- Mo1 P2 (space group Cmc2$_{1}$, no. 36), at 3 GPa: DFT-PBEsol electronic density of states near the Fermi level (within about 0.2 eV) 0.162 states/eV per atom
- HfCoGa5 (space group P4/mmm): PET-OMat-S (machine-learned potential) volume 16 Å^3/atom
- K2 O7 Pb1 Si2 Sr1 (space group P3, no. 143): DFT-PBEsol optical absorption threshold at 10 per micron 3.788 eV, R(589 nm) 9.925 %, refractive index at 589 nm 1.920, extinction coefficient κ (λ = 589 nm) 0.000, refractive index at 193 nm 1.527, extinction coefficient κ (λ = 193 nm) 0.481
- Co1 Fe6 Ni7 (space group P4/mmm, no. 123): MEAM (force field) lowest ω$_{opt}$(Γ) (< 0 if imaginary) 39.26 1/cm
- Au2ClF3 (space group C2): rVV10 volume 18 Å^3/atom
- Hf1 N5 Y4 (space group I4/m, no. 87): PET-MAD-S 1.6 (machine-learned potential) stiffness matrix element C44 130.4 GPa, Poisson's ratio ν$_{H}$ in the Hill approximation 0.183, isotropic aggregate V$_{P}$ 6.927 km s⁻¹, transverse wave speed c$_{T}$ in a polycrystalline solid 4.314 km s⁻¹, θ$_{D}$ from the mean sound velocity 586.8 K
- CuAgCdSiSe2Te2 (space group Ama2): DFT-PBEsol volume 26 Å^3/atom
- Ge7S6Se (space group R-3): mBEEF (remark: doubtful) directional harmonic mean hole mass ⟨1/m$_{h}$*⟩⁻¹ 0.067 m₀
- Pb1 S3 Sr2 (space group Immm, no. 71): DFT-HSE06 enthalpy of formation -1.7 eV per atom
- Ag3 Br1 I2 (space group Imm2, no. 44): PET-OMat-S (machine-learned potential) incompressibility 26 GPa
- Mn2 Mo3 Ni3 Pt2 (space group P4/mmm, no. 123): DFT-PBEsol lowest ω$_{opt}$(Γ) (< 0 if imaginary) 56.83 1/cm
- Au5 Ir3 (space group P4/mmm, no. 123): DFT-r2SCAN volume 16 Å^3/atom
- Au5Ag4Sb (space group P3m1), at 8 GPa: optB88-vdW electronic density of states near the Fermi level (within about 0.2 eV) 0.257 states/eV per atom
- SrY4Te5 (space group R-3m): vdW-DF3-opt2 (remark: doubtful) electronic density of states near the Fermi level (within about 0.2 eV) 0.438 states/eV per atom
- Co3 Fe2 (space group R-3m, no. 166): PET-OMat-S (machine-learned potential) enthalpy of formation 0.0 eV per atom
- Ag1 Al4 Ca2 Pd3 (space group P-4m2, no. 115): DFT-r2SCAN crystallographic density D$_{x}$ 5.284 g/cm^3, average nearest-neighbor distance 2.666 Å, a 4.351 Å, c-axis lattice parameter 10.21 Å, avg. NN distance at the Ca site (18 neighbors) 3.394 Å
- Al5 As4 In1 P2 (space group Cm, no. 8), on the lattice of InAl5P2Sb4: DFT-HSE06 calculated E$_{g}$ 1.3 eV
- Fe1 Hf1 Ni6 (space group P4/mmm, no. 123), +2% uniaxial strain along [001], other dimensions held: DFT-PBEsol electronic density of states near the Fermi level (within about 0.2 eV) 0.585 states/eV per atom, spin polarization near the Fermi level -38.43 %, highest spin magnetic moment among all atomic sites 3.057 Bohr magnetons, strain-induced change in total energy 3.667 meV/atom, uniaxial tensile stress (negative in compression) 5.558 GPa
- Be1 Cu2 S4 Si1 (space group Ama2, no. 40): DFT-r2SCAN volume 17 Å^3/atom
- SbGaO2S (space group P4mm): DFT-r2SCAN (remark: without LO-TO splitting) highest phonon wavenumber at q = 0 (without LO–TO splitting) 539 1/cm
- Be1 Cd3 S2 Te2 (space group Pm, no. 6): MACE-MPA-0 (machine-learned potential) (remark: without LO-TO splitting) highest phonon wavenumber at q = 0 (without LO–TO splitting) 419 1/cm
- TiS2 (space group Pa-3): GFN1-xTB (tight binding) incompressibility 96 GPa [measured: TiS2 (P-3m1): bulk modulus 45.9 GPa]
- H4 O2 S1 Se1 Si2 (space group Pc, no. 7), at 2 GPa: optB88-vdW directional harmonic mean hole mass ⟨1/m$_{h}$*⟩⁻¹ 2.617 m₀
- K1 O6 Sc1 Ti2 (space group P4/mmm, no. 123), at 6 GPa: DFT-PBEsol volume 11 Å^3/atom
- C$_{14}$H$_{4}$S$_{12}$ (space group P-1, no. 2), +1.2% biaxial strain in the (010) plane: rVV10 (remark: doubtful) directional harmonic mean hole mass ⟨1/m$_{h}$*⟩⁻¹ 1.653 m₀
- r-BN, at 1.5 GPa: BEEF-vdW volume 9 Å^3/atom [measured: BN (F-43m) at ambient pressure: volume 5.91 Å³/atom (diffraction)]
- Ga4Al4Sb5As3 (space group P3m1), -2.25% biaxial strain in the (11-20) plane, other dimensions held: DFT-r2SCAN average nearest-neighbor distance 2.519 Å, distance from arsenic to the closest atom in its first coordination shell 2.429 Å, first-shell As bond distance (max.) 2.520 Å
- Al2 B1 In2 P5 (space group Cm, no. 8), +2.4% biaxial strain in the (010) plane, other dimensions held: DFT-HSE06 average nearest-neighbor distance 2.286 Å, distance from boron to the closest atom in its first coordination shell 2.018 Å, first-shell B bond distance (max.) 2.215 Å
- Ag1 Au1 Br6 Cs8 (space group Immm, no. 71): DFT-PBEsol enthalpy of formation -1.4 eV per atom
- Fe5Si (space group P-3m1), -0.5% biaxial strain in the (0001) plane: DFT-PBEsol a 3.906 Å, c-axis lattice parameter 4.826 Å, crystallographic density D$_{x}$ 8.002 g/cm^3, average nearest-neighbor distance 2.392 Å, distance from iron to the closest atom in its first coordination shell 2.390 Å, first-shell Fe bond distance (max.) 2.414 Å
- Au5 Bi1 Cu4 (space group P3m1, no. 156): DFT-HSE06 calculated E$_{g}$ 0.0 eV
- Cu1 Nb2 (space group I4/mcm, no. 140): DFT (LDA) electronic density of states near the Fermi level (within about 0.2 eV) 0.888 states/eV per atom